Crystal & Space group & Case & Method & Remark & Result & measured \\
\hline
Ga4TeSeS2 & - & free-standing 2D crystal & r²SCAN & - & mean distance to the nearest neighbour 2.430 Å; height between the outermost atoms 4.851 Å; lattice constant a 3.767 Å; lattice constant b 6.502 Å; mean distance from the Ga site to its 4 nearest neighbours 2.451 Å & - \\
cubic perovskite potassium lead tribromide & - & - & LDA & - & calculated smallest direct gap 1.379 eV & - \\
orthorhombic W$_{2}$GeSiO$_{8}$ & Cmm2 & - & GGA-PBEsol & - & density of states within about 0.4 eV of the Fermi level 0.282 states/eV per atom & - \\
Cr3Si & Pm-3n & -3.6% biaxial strain in the (111) plane, other dimensions held & GGA-PBE & - & mean distance to the nearest neighbour 2.264 Å; shortest distance from Cr to its first shell of neighbours 2.204 Å; longest distance from Cr to its first shell of neighbours 2.757 Å & - \\
BN & Fmm2 & -2.4% biaxial strain in the (010) plane & optB88-vdW & - & volume 8 Å³/atom & unstrained BN (F-43m): volume 5.91 Å³/atom (diffraction) \\
monoclinic Sb$_{2}$S$_{3}$ (diantimony trisulfide) & C2/m & -1.5% biaxial strain in the (001) plane & PBE+D3(BJ) & - & lattice constant a 13.83 Å; lattice constant b 3.742 Å; lattice constant c 9.175 Å; density 4.773 g/cm³; mean distance to the nearest neighbour 2.509 Å; shortest distance from Sb to its first shell of neighbours 2.484 Å & unstrained Sb2S3 (Pnma): density 4610 kg/m³ \\
Ti3GeO8 & Cmmm & -1.2% biaxial strain in the (010) plane & GFN1-xTB (tight binding) & doubtful & mean electron mass 1.59 m_e & - \\
alpha-NaH$_{2}$N & - & - & PET-OMAD-S (machine-learned potential) & - & volume 11 Å³/atom & volume 11.79 Å³/atom (diffraction) \\
LaPt2Si & R-3m & +2% uniaxial strain along [11-20], other dimensions held & GGA-PBE & - & density of states within about 0.2 eV of the Fermi level 0.453 states/eV per atom; mean Fermi velocity 6.217 10⁵ m/s; energy relative to the unstrained cell 4.762 meV/atom; uniaxial stress, positive in tension 3.556 GPa & - \\
rock-salt lead monoselenide & Fm$\bar{3}$m & - & GGA-PBEsol & - & Poisson's ratio (Hill average) 0.268; longitudinal speed of sound in a polycrystal 3.388 km/s; transverse speed of sound in a polycrystal 1.909 km/s; elastic Debye temperature 207.4 K & Poisson's ratio 0.28, longitudinal speed of sound 3200 m/s (300 K, ultrasonic pulse-echo), transverse speed of sound 1750 m/s (300 K, ultrasonic pulse-echo), Debye temperature 141 K (rock-salt) \\
trigonal Au$_{2}$AgSn$_{2}$ & P3m1 & - & r²SCAN & - & density of states within about 0.2 eV of the Fermi level 0.337 states/eV per atom & - \\
hexagonal Mg$_{3}$Au & P6$_{3}$/mmc & +1.6% biaxial strain in the (0001) plane & GGA-PBEsol & - & volume 20 Å³/atom & unstrained Mg3Au (P63/mmc): volume 19.72 Å³/atom (diffraction) \\
monoclinic Al$_{8}$P$_{7}$Sb & Cm & - & PET-OMat-S (machine-learned potential) & - & energy of formation -0.5 eV/atom & - \\
In3GaP3As & R3m & +2% biaxial strain in the (0001) plane, other dimensions held & MACE-MPA-0+D3(BJ) (machine-learned potential) & - & energy relative to the unstrained cell 9.675 meV/atom; mean in-plane stress, positive in tension 2.945 GPa & - \\
2H-GaAgO2 & P63/mmc & - & GGA-PBE & - & lowest optical phonon at the zone centre (negative if imaginary) 38.08 cm⁻¹; mean electronic relative permittivity 6.099; long-wavelength refractive index (mean over directions) 2.470 & - \\
hexagonal MoSb & P$\bar{6}$m2 & - & PET-MAD-S 1.6 (machine-learned potential) & without LO-TO splitting & top optical phonon 250 cm-1 & - \\
ScGaAl2N4 & P-42m & at 10 GPa & GW (G0W0@PBE) & - & calculated smallest direct gap 4.801 eV & - \\
monoclinic CdZnMo$_{2}$O$_{8}$ & P2 & -0.8% biaxial strain in the (100) plane & PBE0@PBE & - & calculated band gap 4.8 eV & - \\
Ba3Ge2 & P43212 & - & PET-OMAD-S (machine-learned potential) & - & energy of formation -0.6 eV/atom & - \\
orthorhombic HfV$_{3}$Si$_{4}$ & Pmm2 & -2% biaxial strain in the (100) plane & GGA-PBE & - & lattice constant a 3.259 Å; lattice constant b 7.713 Å; lattice constant c 4.552 Å; density 6.438 g/cm³; mean distance to the nearest neighbour 2.539 Å; shortest distance from V to its first shell of neighbours 2.489 Å & - \\
Ca2BiTaO6 & I4/m & - & r²SCAN & - & mean electron mass 0.65 m_e & - \\
α-tungstia & P4/nmm & - & GGA-PBE & - & volume 14 Å³/atom & volume 13.83 Å³/atom (diffraction) \\
orthorhombic Fe$_{2}$Pt$_{3}$Ni$_{3}$ & Pmmm & - & PET-OMat-S (machine-learned potential) & without LO-TO splitting & top optical phonon 230 cm-1 & - \\
orthorhombic MnFeNi$_{2}$ & Pmm2 & - & GGA-PBEsol & - & net moment 1.2 μB/atom & - \\